Computed values

| Crystal | Symmetry | Functional | Calculated band gap [eV] | measured |
|---|---|---|---|---|
| HfN$_4$Zr$_2$ | #74 | DFT-r2SCAN | 1.04 | - |
| CdCs$_2$Te$_2$ | #72 | DFT-HSE06 | 2.84 | - |
| AsCu$_3$ | #185 | DFT-r2SCAN | 0.00 | - |
| AgB$_2$Cd$_2$NaS$_6$ | #1 | r²SCAN+rVV10 | 2.24 | - |
| FeTi3Nb2O12 | Cmmm | r²SCAN+U | 0.99 | - |
| BiCuO$_2$ | #11 | r²SCAN+rVV10 | 0.97 | - |
| O$_{10}$Po$_2$Ti$_3$ | #115 | DFT-HSE06 | 2.48 | - |
| ordered W$_{0.5}$Mo$_{0.5}$SeS | #26 | DFT-HSE06 | 1.36 | W0.5Mo0.5SeS (alloy, P63/mmc): optical gap 1.74 eV (nanostructure, UV-Vis absorbance) |
| Ge$_2$HfO$_6$ | #136 | G0W0 with spin-orbit coupling | 5.03 | - |
| Ga$_2$HgS$_2$ | #164 | DFT-HSE06 | 0.51 | - |
| F$_5$MoNO$_3$ | #8 | r²SCAN+rVV10 | 3.80 | - |
| O$_6$Te$_2$Tl | #12 | DFT-HSE06 | 2.48 | - |
| K3Ta3O6(BO3)2 | P-62m | DD-RSH-CAM with spin-orbit coupling | 5.73 | band gap 4.2 eV (powder) |
| Eu3Ta2O8 | I41/a | DFT-HSE06 | 1.76 | - |
| ordered LiMg$_{0.5}$Cd$_{0.5}$P | #115 | DFT-r2SCAN | 1.80 | - |
| CdSbP | P41212 | DFT-HSE06 | 1.13 | - |
| GeHfNi | #216 | DFT-HSE06 | 0.72 | - |
| SbScSe$_3$ | #160 | r²SCAN+rVV10 | 1.09 | - |
| FeSi$_2$ | #64 | DFT-r2SCAN | 0.95 | band gap 0.87 eV (β, pseudo-direct, approximate) |
| AuLaSrTe$_3$ | #62 | DFT-HSE06 | 1.44 | - |
| BiCsMg | #198 | DFT-r2SCAN | 0.73 | - |
| AlBeNO$_3$Si | #176 | DFT-HSE06 | 6.47 | - |
| Ba2CeO4 | Pbam | DFT-HSE06 | 4.10 | - |
| AgIn$_5$Rh$_4$ | #156 | DFT-r2SCAN | 0.00 | - |